Task: estimate the PBEsol+D3(BJ) result for ordered Sn0.5Si0.5O2 (P6_3, hexagonal) (-3% biaxial strain in the (0001) plane).
Answer: computed minimum direct band gap 3.020 eV

Q: What does r2SCAN give for TiCrC2 (R-3m) (remark: without LO-TO splitting)?
A: The highest optical phonon frequency at Γ is 748 cm^-1.

Task: estimate the PBE result for Ca5Mn2Bi6 (Pbam, orthorhombic).
Answer: formation enthalpy -0.46 eV per atom

Q: What does PBEsol give for TaWMo2N4 (Pmm2, orthorhombic)?
A: The density of states within about 0.4 eV of the Fermi energy is 0.470 states/eV per atom.

Task: estimate the HSE06 result for ordered MoSe0.5Te1.5 (P3m1, trigonal) (-0.5% biaxial strain in the (0001) plane).
Answer: computed bandgap energy 1.08 eV

Task: estimate the PET-OMat-S (machine-learned potential) result for CoPtNiAl3 (Amm2).
Answer: formation enthalpy -0.71 eV per atom

Q: What does GW (G₀W₀@PBEsol) give for ilmenite-type LN (R-3, rhombohedral)?
A: The computed minimum direct band gap is 5.788 eV.
In the lab, LiNbO3 (R3c) shows a smallest direct gap of 4.0 eV (single crystal, 298 K, direct transition).

Task: estimate the HSE06 result for CrMo3O12 (Pm, monoclinic) (+1% uniaxial strain along [010]).
Answer: computed minimum direct band gap 2.579 eV

Task: estimate the PET-OMat-S (machine-learned potential) result for MnHg (P4/mmm, tetragonal) (on the lattice of PdHg).
Answer: incompressibility 75 GPa

Task: estimate the PET-MAD-S 1.6 (machine-learned potential) result for Ta2W2C3N (Fmm2) (-1.5% biaxial strain in the (001) plane).
Answer: atomic volume 10.6 Å^3/atom

Q: What does rev-vdW-DF2 give for ordered W0.25Mo0.75Se0.5Te1.5 (Pm, monoclinic) (+0.5% biaxial strain in the (001) plane)?
A: The strain energy per atom is 0.545 meV atom⁻¹ and the avg. in-plane stress (+ = tension) is 0.799 GPa.

Task: estimate the PBEsol result for layered perovskite Sr2MoO4 (+2.4% uniaxial strain along [100], other dimensions held).
Answer: mean NN distance 2.129 Å, minimum distance from Mo to its nearest neighbors 1.939 Å and longest center-to-vertex distance in the Mo coordination polyhedron 2.095 Å

Task: estimate the PBE result for L12 trinickel silicide (+1.2% biaxial strain in the (111) plane) (remark: doubtful).
Answer: density of states within about 0.2 eV of the Fermi energy 0.467 states/eV per atom

Q: What does PBE give for CuIn4 (I4/mmm, tetragonal) (+1% uniaxial strain along [001])?
A: The atomic volume is 23.7 Å^3/atom.

Q: What does PBE give for germania (GeO2) (C222_1, orthorhombic)?
A: The CBM effective mass is 0.49 m_0.

Q: What does PBEsol give for HfNbTi2Si4 (Pmmm, orthorhombic) (-0.8% biaxial strain in the (100) plane)?
A: The atomic volume is 15.1 Å^3/atom.

Q: What does GFN1-xTB (tight binding) give for GeSi2 (P-3m1, trigonal) (-1.2% uniaxial strain along [1-100])?
A: The harmonic mean of the directional hole effective masses is 0.234 m_0, the strain energy per atom is 1.163 meV atom⁻¹ and the longitudinal stress in uniaxial tension (+) or compression (−) is -1.369 GPa.

Task: estimate the PBE result for A15 Mo3Ga (+1% biaxial strain in the (001) plane).
Answer: density of states within about 0.2 eV of the Fermi energy 0.483 states/eV per atom, strain energy per atom 4.109 meV atom⁻¹ and avg. in-plane stress (+ = tension) 4.565 GPa

Task: estimate the PBE result for Zr3NiSi4 (Pm, monoclinic).
Answer: atomic volume 16.9 Å^3/atom

Q: What does r2SCANh give for ordered Sc0.5In0.5N (R-3m, rhombohedral) (+2% biaxial strain in the (0001) plane, other dimensions held)?
A: The computed minimum direct band gap is 3.052 eV.

Task: estimate the PET-MAD-S 1.6 (machine-learned potential) result for Ba2Sn2N3F3 (Cm).
Answer: formation enthalpy -1.46 eV per atom

Task: estimate the SevenNet-l3i5 (machine-learned potential) result for AuPd2Sn (Ama2, orthorhombic).
Answer: formation enthalpy -0.36 eV per atom

Task: estimate the PBEsol result for rutile SnO2 (P42/mnm).
Answer: formation enthalpy -1.74 eV per atom
Measurements on SnO2 (P42/mnm) find a formation enthalpy of -577.6 kJ/mol (tetragonal, 298.15 K).

Task: estimate the PBEsol0 result for Bi2S3 (R-3m) (-0.75% biaxial strain in the (0001) plane).
Answer: computed minimum direct band gap 1.941 eV
Experimentally, Bi2S3 (Pnma) has a smallest direct gap of 1.7 eV (electrodeposited film).

Task: estimate the PBE result for ordered Ba0.5Sr0.5TiO3 (I4mm, tetragonal).
Answer: atomic volume 12.9 Å^3/atom

Q: What does LAK give for Hf2ZrC3 (Immm)?
A: The density of states within about 0.2 eV of the Fermi energy is 0.114 states/eV per atom.

Task: estimate the PBE+D3 result for Ag2CuSn (Pmm2, orthorhombic) (+1% biaxial strain in the (010) plane).
Answer: density of states within about 0.2 eV of the Fermi energy 0.265 states/eV per atom and avg. in-plane stress (+ = tension) 1.319 GPa

Q: What does PBE give for BaSrMn2O6 (P-6m2) (remark: not the ground state)?
A: The maximum atom-resolved spin moment is 2.721 Bohr magnetons.

Task: estimate the PET-OMAD-S (machine-learned potential) result for La2PtAlSn2 (Imm2, orthorhombic) (remark: without LO-TO splitting).
Answer: highest optical phonon frequency at Γ 345 cm^-1

Q: What does PBEsol give for TiTaO4 (Cmmm)?
A: The computed bandgap energy is 0.00 eV.

Task: estimate the Vashishta (force field) result for 4H-silicon carbide (-1.5% biaxial strain in the (0001) plane).
Answer: atomic volume 10.1 Å^3/atom
As measured, unstrained SiC (27-layer polytype, R3m) has a volume of 10.34 Å³/atom (diffraction).

Q: What does bond-order (force field) give for cubic cadmium selenide (F-43m, cubic) (-1.5% uniaxial strain along [001])?
A: The lowest ω_opt(Γ) (< 0 if imaginary) is 226.7 cm^-1.